Simulation summary

Calculations on As substituting for Te (As_Te) in HgZnSTe (space group P6₃mc, hexagonal) (substituted fraction x = 1/8) with r2SCAN yield a unit-cell parameter a of 4.225 angstrom, a cell parameter along the c axis of 13.85 angstrom, a doped-site bond distance d_avg, averaged over the 4 nearest neighbours of 2.450 angstrom and a relative variation of the volume per atom of -1.700 %. With r2SCAN, we obtain for YGa₃ (space group Pm3̄m, cubic) a unit-cell parameter a of 4.245 angstrom. Calculations on Ti₁₀Sn₇ (space group P3̄1m, trigonal) with r2SCAN yield a unit-cell parameter a of 8.196 angstrom, a cell parameter along the c axis of 5.580 angstrom, a calculated density of 6.699 g/cc, an average nearest-neighbor distance of 2.754 angstrom and a minimum atomic pair distance r_min of 2.678 angstrom. With HSE06, we obtain for SrNi₂ZnF₈ (space group Cmmm, orthorhombic) a unit-cell parameter a of 6.828 angstrom, a b-axis lattice constant of 7.084 angstrom and a cell parameter along the c axis of 6.566 angstrom. Calculations on Pb substituting for In (Pb_In) (site 2 of 2) in In₃AlAs₄ (space group R3̄m, rhombohedral) (substituted fraction x = 1/12) with r2SCAN yield a unit-cell parameter a of 3.954 angstrom, a cell parameter along the c axis of 38.92 angstrom, a doped-site bond distance d_avg, averaged over the 6 nearest neighbours of 2.910 angstrom and a relative variation of the volume per atom of 0.854 %. Calculations on NaAgF₂ (space group C2/m, monoclinic) with HSE06 yield a unit-cell parameter a of 5.835 angstrom, a b-axis lattice constant of 3.369 angstrom, a cell parameter along the c axis of 6.822 angstrom, a calculated density of 4.359 g/cc, an average nearest-neighbor distance of 2.111 angstrom and a conventional unit-cell parameter β of 106.4 degrees. As measured, Y2Al3Si2 (C2/m) has a = 10.22, b = 4.035, c = 6.617 Å (X-ray diffraction, on the paper's own axes). Calculations on Y₂Al₃Si₂ (space group C2/m, monoclinic) with r2SCAN yield a unit-cell parameter a of 10.17 angstrom, a b-axis lattice constant of 4.040 angstrom, a cell parameter along the c axis of 6.610 angstrom, a calculated density of 3.925 g/cc, an average nearest-neighbor distance of 2.636 angstrom and a conventional unit-cell parameter β of 101.2 degrees. With r2SCAN, we obtain for B substituting for C (B_C) (site 2 of 2) in TaMoCN (space group P3m1, trigonal) (25% B doping) a unit-cell parameter a of 2.944 angstrom, a cell parameter along the c axis of 11.55 angstrom, a doped-site bond distance d_avg, averaged over the 6 nearest neighbours of 2.279 angstrom and a relative variation of the volume per atom of 1.282 %. Calculations on Pb substituting for W (Pb_W) (site 2 of 2) in Ti₃Nb₂W₂N₇ (space group P3m1, trigonal) (12.5% Pb doping) with r2SCAN yield a unit-cell parameter a of 2.911 angstrom, a cell parameter along the c axis of 19.67 angstrom, a doped-site bond distance d_avg, averaged over the 6 nearest neighbours of 2.347 angstrom and a relative variation of the volume per atom of 1.556 %. With r2SCAN, we obtain for TaTi3C4 (space group Cmmm) a unit-cell parameter a of 6.173 angstrom, a b-axis lattice constant of 8.720 angstrom and a cell parameter along the c axis of 3.090 angstrom. With r2SCAN, we obtain for Sr₂CuZn₂Sb₃ (space group P6₃/mmc, hexagonal) a unit-cell parameter a of 4.520 angstrom and a cell parameter along the c axis of 24.24 angstrom. With rVV10, we obtain for Al substituting for Sn (Al_Sn) (site 2 of 2) in Ti₂Sn₃Se₁₀ (space group P1̄, triclinic) (substituted fraction x = 1/6) a unit-cell parameter a of 3.778 angstrom, a b-axis lattice constant of 9.058 angstrom, a cell parameter along the c axis of 11.68 angstrom, a doped-site bond distance d_avg, averaged over the 6 nearest neighbours of 2.609 angstrom and a relative variation of the volume per atom of -1.706 %. With r2SCAN, we obtain for Co substituting for Hf (6-fold site) in Hf3Ge2 (space group P4/mbm) (8.33% Co) a unit-cell parameter a of 7.134 angstrom, a cell parameter along the c axis of 3.592 angstrom, a doped-site bond distance d_avg, averaged over the 6 nearest neighbours of 2.600 angstrom and a relative variation of the volume per atom of -2.511 %. Calculations on BaSrBiAt (space group R3m) with HSE06 yield a unit-cell parameter a of 5.058 angstrom, a cell parameter along the c axis of 24.82 angstrom, a calculated density of 5.833 g/cc, an average nearest-neighbor distance of 3.468 angstrom and a minimum atomic pair distance r_min of 3.342 angstrom. With r2SCAN, we obtain for Zn substituting for Si (Zn_Si) in tantalum disilicide (TaSi₂) (space group P3₁12, trigonal) (substituted fraction x = 1/18) a unit-cell parameter a of 4.783 angstrom, a cell parameter along the c axis of 6.583 angstrom, a doped-site bond distance d_avg, averaged over the 14 nearest neighbours of 2.845 angstrom and a relative variation of the volume per atom of 0.577 %. Calculations on Sb substituting for P (Sb_P) in AgCu₂PS₄ (space group Pmn2₁, orthorhombic) (substituted fraction x = 1/4) with r2SCAN yield a unit-cell parameter a of 7.681 angstrom, a b-axis lattice constant of 6.365 angstrom, a cell parameter along the c axis of 6.234 angstrom, a doped-site bond distance d_avg, averaged over the 4 nearest neighbours of 2.381 angstrom and a relative variation of the volume per atom of 3.170 %. With r2SCAN, we obtain for Zr₂BiO₂ (space group I4/mmm, tetragonal) a unit-cell parameter a of 3.763 angstrom and a cell parameter along the c axis of 11.51 angstrom. With HSE06, we obtain for Cl substituting for S (Cl_S) (site 5 of 10) in AgZn₃InS₅ (space group P1, triclinic) (substituted fraction x = 1/20) a unit-cell parameter a of 6.452 angstrom, a b-axis lattice constant of 6.886 angstrom, a cell parameter along the c axis of 10.53 angstrom, a doped-site bond distance d_avg, averaged over the 4 nearest neighbours of 2.675 angstrom and a relative variation of the volume per atom of 1.251 %. With r2SCAN, we obtain for I substituting for S (site 4 of 4) in 8H-ZnS (space group P63mc) (12.5% I) a unit-cell parameter a of 3.836 angstrom, a cell parameter along the c axis of 26.43 angstrom, a doped-site bond distance d_avg, averaged over the 4 nearest neighbours of 2.892 angstrom and a relative variation of the volume per atom of 7.587 %. With r2SCAN, we obtain for Ga substituting for Ge (site 3 of 7) in Sn7Ge7Si2 (space group P3m1) (1 in 21) a unit-cell parameter a of 4.261 angstrom, a cell parameter along the c axis of 28.08 angstrom, a doped-site bond distance d_avg, averaged over the 4 nearest neighbours of 2.603 angstrom and a relative variation of the volume per atom of -0.020 %. With r2SCAN, we obtain for a freestanding sheet of W₂Mo₃S₂Se₈ a unit-cell parameter a of 3.289 angstrom, a b-axis lattice constant of 28.46 angstrom and a geometric thickness (center to center of the outermost atoms) of 3.524 angstrom. With r²SCAN+D3(BJ), we obtain for Mg₂VBr₆ (space group C2/m, monoclinic) a unit-cell parameter a of 16.63 angstrom, a b-axis lattice constant of 3.812 angstrom, a cell parameter along the c axis of 7.637 angstrom, a calculated density of 4.088 g/cc, an average nearest-neighbor distance of 2.649 angstrom and a conventional unit-cell parameter β of 103.6 degrees. Calculations on double perovskite Ba2CdWO6 (space group Fm-3m) with r2SCAN yield a unit-cell parameter a of 8.382 angstrom. Calculations on As substituting for Se (As_Se) (site 3 of 4) in InGa₃Se₄ (space group Imm2, orthorhombic) (substituted fraction x = 1/16) with r²SCAN+D3(BJ) yield a unit-cell parameter a of 3.835 angstrom, a b-axis lattice constant of 31.81 angstrom, a cell parameter along the c axis of 6.663 angstrom, a doped-site bond distance d_avg, averaged over the 3 nearest neighbours of 2.454 angstrom and a relative variation of the volume per atom of -1.080 %.